Calculated properties

spinel disilver tungstate | PET-OMat-S (machine-learned potential) | elastic constant C11 62.51 GPa | elastic constant C12 67.69 GPa | elastic constant C44 9.25 GPa | highest zone-centre vibration of the computed cell 848.4 cm⁻¹
(0001) Au7Ag2 surface (space group #162), 14.2 Å thick layer | DFT (PBEsol) (remark: doubtful) | work function 5.18 eV
D022 tantalum trialuminide | vdW-DF2 | density of states within about 0.4 eV of the Fermi level 0.185 states/eV per atom
LaYSeS (space group R3m), In substituting for Y, 1 in 7 | r2SCAN+SOC | density of states within about 0.4 eV of the Fermi level 0.436 states/eV per atom
CoPt3Cu2 (space group Pmm2), (110) surface, 4.3 Å film | DFT (r2SCAN) | net moment 0.52 μB per atom
Na9TaV2Te12 (space group #156) | DFT (PBEsol) (remark: doubtful: the cell and its end members may not have kept one structure) | energy of mixing from Na3VTe4 and Na3TaTe4 in the I-43m structure 0.973 meV/atom
stannite-type CZGeSe, Mg dopant on a Zn site, 1 out of 4 | hybrid DFT (HSE06) (remark: doubtful) | calculated widest gap near the Fermi level 0.912 eV [experimental value: undoped Cu2ZnGeSe4 (tetragonal): band gap = 1.63 eV]
(101) Ti2Cr surface (space group #139), 14.5 Å thick layer | PET-OMat-S (machine-learned potential) | surface energy 2.32 J/m²
BaMg2Ti2O7 (space group #35) | DFT (r2SCAN) (remark: doubtful) | mean electron mass 1.28 electron masses
YRhBC (space group P4/nmm), O substituting for C, 1 in 8 | AM05 | density of states within about 0.4 eV of the Fermi level 0.359 states/eV per atom
(11-20) BaIrAlO6 surface (space group #149), 10.1 Å thick layer | vdW-DF-cx | ionization potential 5.67 eV
(11-20) hafnium lead carbide surface (space group #194), 5.0 Å thick layer | EV93 | calculated band gap 0.00 eV
K9Ba9Sb8Te (space group R3m), close pair | DFT (r2SCAN) | lattice constant a 15.65 Å | lattice constant c 31.32 Å | shortest distance between the two Te atoms 5.078 Å
Cu2CdGeSe4 (space group Pmn21), (010) surface, 13.7 Å film | SOGGA | ionization potential 4.80 eV
Ta2WSi2 (space group P4/mbm), (100) surface, 13.1 Å film | HISS | work function 4.60 eV
(010) Tl3SeF surface (space group #11), 4.2 Å thick layer | AM05 (remark: doubtful: it includes the strain energy of another functional's geometry) | surface energy 0.08 J/m²
Lu3ScNb4Si4 (space group #107) | DFT (r2SCAN) | density of states within about 0.4 eV of the Fermi level 0.707 states/eV per atom | energy of mixing from ScNbSi and LuNbSi in the P4/nmm structure 2.755 meV/atom
WSSe (space group P-6m2), Mo substituting for W (next to 6 S), 1 in 8 | GFN1-xTB (tight binding) (remark: doubtful: it relaxed to a cell whose proportions differ from the given one's by over 8%) | calculated widest gap near the Fermi level 1.027 eV | calculated gap between filled and empty levels 1.027 eV [experimental value: WSSe (P3m1): optical gap = 1.89 eV (film, 1 layer, 4 K, reflectance contrast and photoluminescence)]
YPt5As (space group #123), neutral Y vacancy defect, supercell of 28 atoms | SCAN+rVV10 | density of states within about 0.4 eV of the Fermi level 0.383 states/eV per atom
FeCo2B, (010)-oriented film, roughly 10 angstroms thick | hybrid DFT (HSE06) | net moment 1.54 μB per atom
(100) gallium orthotantalate surface (space group #12), 6.0 Å thick layer | HSE03 | calculated smallest direct gap 2.989 eV
YNiAl2 (space group Cmmm), (100) surface, 6.2 Å film | DFT (r2SCAN) | mean distance to the nearest neighbour 2.533 Å | distance between the film's outermost nuclei 4.400 Å | shortest distance between two atoms 2.331 Å
LaTl5Te4 (space group #12) | DFT (r2SCAN) | calculated smallest direct gap 1.504 eV
BaAgBiSe3 (space group #11) | DFT (r2SCAN) | calculated smallest direct gap 1.184 eV
double perovskite strontium aluminum niobate, Ru dopant on a Nb site, 1 out of 4 | DFT (r2SCAN) | calculated widest gap near the Fermi level 1.559 eV | calculated gap between filled and empty levels 1.534 eV
Ba2Mg4Sn3Sb (space group #115), Ge dopant on a Sb site, 1 out of 4 | HSE12 (remark: doubtful) | density of states within about 0.4 eV of the Fermi level 0.199 states/eV per atom
Co2Pt4Ni3 (space group C2/m), (001) surface, 12.8 Å film | EAM (force field) | surface energy 2.51 J/m²
Mg4Sc3Ag (space group #123), Hf dopant on a Sc site (14-fold site), 1 out of 12 | MS-B86bl (remark: doubtful: it includes the strain energy of another functional's geometry) | substitution energy 0.67 eV
PdAuIn4 (space group P4/mmm) | r2SCAN+D3(BJ)-ATM | energy of formation -0.40 eV per atom
Pb2Si2GeC3 (space group #38) | WC | density of states within about 0.4 eV of the Fermi level 0.307 states/eV per atom
(001) Pd2InSb surface (space group #14), 6.1 Å thick layer | DFT (r2SCAN) | surface energy 1.06 J/m²
(11-20) YScPd2Ga2 surface (space group #164), 8.8 Å thick layer | DFT (LDA) | density of states within about 0.2 eV of the Fermi level 0.870 states/eV per atom